Simulation summary

DFT (LDA) predicts that a sheet of rhombohedral Bi2Te3 in R-3m (1 layer) has an electron affinity χ of 4.46 eV. In the lab, Bi2Te3 (R-3m) shows an electron affinity of 5.2 eV.

PBE+D3(BJ) gives a 2D sheet of monoclinic InGaSe2 in Cm, #8 (1-layer-thick film) an electron affinity χ of 4.19 eV.

DFT-r2SCAN predicts that a 2D sheet of rhombohedral GeBiSbTe4 in R3m, #160 (2 ML) (remark: doubtful) has an electron affinity χ of 5.20 eV.

DFT-PBE gives a sheet of Sn4Se3S5 (remark: doubtful) an electron affinity χ of 5.27 eV.

DFT-HSE06 gives a trigonal Ge5Si(11-20) slab in P3m1, #156 (4.0 Å slab, dangling bonds saturated with H) an electron affinity χ of 2.80 eV.

DFT (LDA) gives a 2D sheet of 2H-WTe2 (2 ML) an electron affinity χ of 3.73 eV.

r2SCAN+D3(BJ) predicts that a 2D sheet of hexagonal Ga2TeSe in P6_3mc, #186 (1-layer-thick film) (remark: doubtful) has an electron affinity χ of 3.97 eV.

HSE06@PBE predicts that a 2D sheet of trigonal HfSSe in P3m1, #156 (4 ML) (remark: doubtful) has an electron affinity χ of 4.82 eV.

BLYP gives a (11-20) film of YAlO3 (about 8 Å thick (on the ordered crystal's own axes)) an electron affinity χ of 2.01 eV.

DFT-r2SCAN gives a trigonal GaAlNAs(11-20) slab in P3m1, #156 (10.6 Å thick layer) an electron affinity χ of 4.02 eV.

DFT-r2SCAN predicts that a 2D sheet of α-GeSe in Pnma, #62 (1-layer-thick film) has an electron affinity χ of 3.31 eV. When GeSe (Pnma) is measured, the electron affinity is 4.27 eV (ionisation energy less the band gap).

DFT-PBEsol gives an orthorhombic HfZrO4(1 0 0) slab in Pmmn, #59 (5.4 Å thick layer) an electron affinity χ of 2.17 eV.